formula, space group, system, functional, remark, result, experiment
AlPb3, Pm-3m, -, PET-MAD-S 1.6 (machine-learned potential), doubtful: the cell and its end members may not have kept one structure, "mixing enthalpy (reference states: Pb and Al, both in space group Fm-3m) 234.3 meV atom⁻¹", -
ZrBeSi, P63/mmc, -, HSE, -, theoretical energy gap between occupied and unoccupied states 0.000 eV, -
TiBiRu2O6, R3, -, SevenNet-l3i5 (machine-learned potential), doubtful: it relaxed to a cell whose proportions differ from the given one's by over 8%, formation energy -1.35 eV atom⁻¹, -
trigonal NbWSe3Te, P3m1, "Sb on the Se site (site 3 of 3), -1% (0001) epitaxial strain, dopant fraction 1/12", rev-vdW-DF2, -, ΔE_sub 1.90 eV, -
tetragonal ordered Cd0.25Mg0.75O, P-4m2, "Cu on the Mg site (site 2 of 2), substitution level 1/12", GGA-PBEsol, doubtful, theoretical maximum gap around the Fermi energy 0.359 eV, -
wurtzite ZnSe, P63mc, "(11-20) surface, 6.1 Å film", GGA-PBEsol, -, electron affinity 3.45 eV, "ZnSe (cubic, F-43m): electron affinity 4.09 eV"
trigonal CaGaGeH, P3m1, "(11-20) surface plane, 6.2 Å thin film", GGA-PBE, -, ionization potential (IP) 4.08 eV, -
orthorhombic TiGeSi, F222, "(110) surface plane, 8.4 Å thin film", GGA-PBEsol, -, average distance from each atom to its closest neighbor 2.527 angstrom; film thickness measured between the outermost atomic centers 7.483 angstrom; shortest interatomic distance d_min 2.487 angstrom, -
rhombohedral MgPbSSe, R3m, "(11-20) surface plane, 4.0 Å thin film", GGA-PBE, -, surface formation energy 0.19 J m-2, -
CrBr3, R-3, -, GGA-PBEsol, -, largest on-site spin moment 2.768 Bohr magnetons, "ordered moment 2.74 μB (rhombohedral layered, for Cr, 6 K, neutron powder diffraction)"
orthorhombic ordered Sc0.5In0.25Ga0.25N, Cmmm, "neutral Ga-site vacancy, 32 atoms per supercell", GGA-PBE, -, average outward breathing displacement of the defect's nearest neighbours 0.178 angstrom; max. displacement of host atoms 0.220 angstrom, -
trigonal ordered Mg2Ge0.5Si0.5O4, P3m1, "Ag on the Mg site (site 2 of 2), 25% Ag doping", r²SCAN, -, total magnetization of the cell 1 Bohr magnetons; largest on-site spin moment 0.461 Bohr magnetons, -